Compound  Space group  System  Functional  Remark  Result  lab value
trigonal ScInGa2O6  P-3m1, no. 164  -  MACE-MPA-0 (machine-learned potential)  -  volume 11.7 A^3/atom  -
NaN3  C2/m  at 3 GPa  PBEsol  -  ε(0) 4.5  NaN3 (R-3m) at ambient pressure: static permittivity = 6.4
In3GaAl2P6  P3m1  +3.38% shear strain between [11-20] and [0001]  LDA  -  electron effective mass m* 0.12 m_0  -
trigonal Cs2PdC2  P-3m1, no. 164  -  PBE+rVV10L  -  lowest zone-center optical phonon frequency (negative if imaginary) 26.58 cm⁻¹  -
tetragonal RbCu4S3  P4/mmm, no. 123  +3.6% shear, axes [110] and [001]  PBE  -  average nearest-neighbour interatomic distance 2.470 Å; distance from rubidium to the closest atom in its first coordination shell 3.386 Å; maximum distance from Rb to its first-shell neighbors 3.950 Å  -
PdNi2  P-3m1  -  r2SCAN  -  volume 12.3 A^3/atom  -
monoclinic Sc2In2BN5  Cm, no. 8  -  MS2  -  electron effective mass m* 0.25 m_0  -
monoclinic Ca3Mn2Zn2P4  C2/m, no. 12  -  PBE  -  E_f -0.61 eV/atom  -
spinel Sn3N4  -  -  PBE  -  modulus of rigidity (Hill average) 93.63 GPa; modulus of elasticity (Hill average) 234.8 GPa; C11 241.6 GPa; C12 117.9 GPa; C44 123.6 GPa  shear modulus = 64 GPa (γ, spinel, nanoindentation)
hexagonal MnAs  P6_3/mmc, no. 194  -  PBEsol  -  DOS within ~0.2 eV of E_F 0.704 states/eV per atom; average v_F 3.393 10⁵ m/s; spin polarisation near the Fermi level -15.19 %; maximum atom-resolved spin moment 2.502 Bohr magnetons  ordered moment = 3.4 μB (NiAs type, for Mn)
orthorhombic BaTiO2S  Pmm2, no. 25  -2.4% (010) biaxial strain, out-of-plane dimension fixed  PBEsol  -  average nearest-neighbour interatomic distance 2.146 Å; distance from barium to the closest atom in its first coordination shell 2.947 Å; maximum distance from Ba to its first-shell neighbors 3.061 Å  -
tetragonal Li6SiWS8  P-42m, no. 111  -  RPBE  -  DOS within ~0.4 eV of E_F 0.535 states/eV per atom  -
Bi2TiAlO6  Fm-3m  at 9 GPa  PBE  -  volume 11.2 A^3/atom  -
YScGaN3  P3m1  -  GW (G0W0 from LDA)  -  theoretical smallest valence-to-conduction band gap at the same k-point 2.809 eV  -
trigonal In2PAs  P3m1, no. 156  ordered P3m1 structure with 33% unlike-atom pairs  r²SCAN+rVV10  doubtful: it includes the strain energy of another functional's geometry  relative energy vs. the P3m1 ordering with 17% heteroatomic pairs 0.177 meV atom⁻¹  -
rhombohedral perovskite CsGeI3  -  +1% biaxial strain parallel to (11-20)  r2SCAN  -  harmonic mean of the directional hole effective masses 0.223 m_0; strain-induced change in total energy 0.520 meV atom⁻¹; avg. in-plane stress (+ = tension) 0.184 GPa  -
rhombohedral Zn2SeTe  R-3m, no. 166  -  PBEsol  -  E_f -0.27 eV/atom  -
Pb3Ti2SnO9  P4/mmm  -  revPBE  doubtful  harmonic mean of the directional hole effective masses 0.525 m_0  -
rhombohedral Ga2CS  R3m, no. 160  -  HSE06@PBE  -  theoretical smallest valence-to-conduction band gap at the same k-point 2.045 eV  -
orthorhombic SnO2  Fddd, no. 70  -  r2SCAN  -  volume 23.0 A^3/atom  SnO2 (P42/mnm): volume = 11.97 Å³/atom (diffraction)
trigonal In2GaAs2Sb  P-3m1, no. 164  -2.4% biaxial strain parallel to (0001)  PBE  without LO-TO splitting  highest-frequency Γ mode without LO–TO splitting 128 cm⁻¹  -
defect chalcopyrite CdAl2Te4  I-4, no. 82  -  SevenNet-l3i5 (machine-learned potential)  -  volume 33.9 A^3/atom  -
monoclinic Ba2Al4AsP3  P2_1, no. 4  ε_[100] = -1.5%, uniaxial  HSE06  doubtful: it includes the strain energy of another functional's geometry  strain-induced change in total energy 0.121 meV atom⁻¹  -
monoclinic Ti2WMoSi4  Pm, no. 6  -  RPBE  doubtful: it includes the strain energy of another functional's geometry  E_f -0.42 eV/atom  -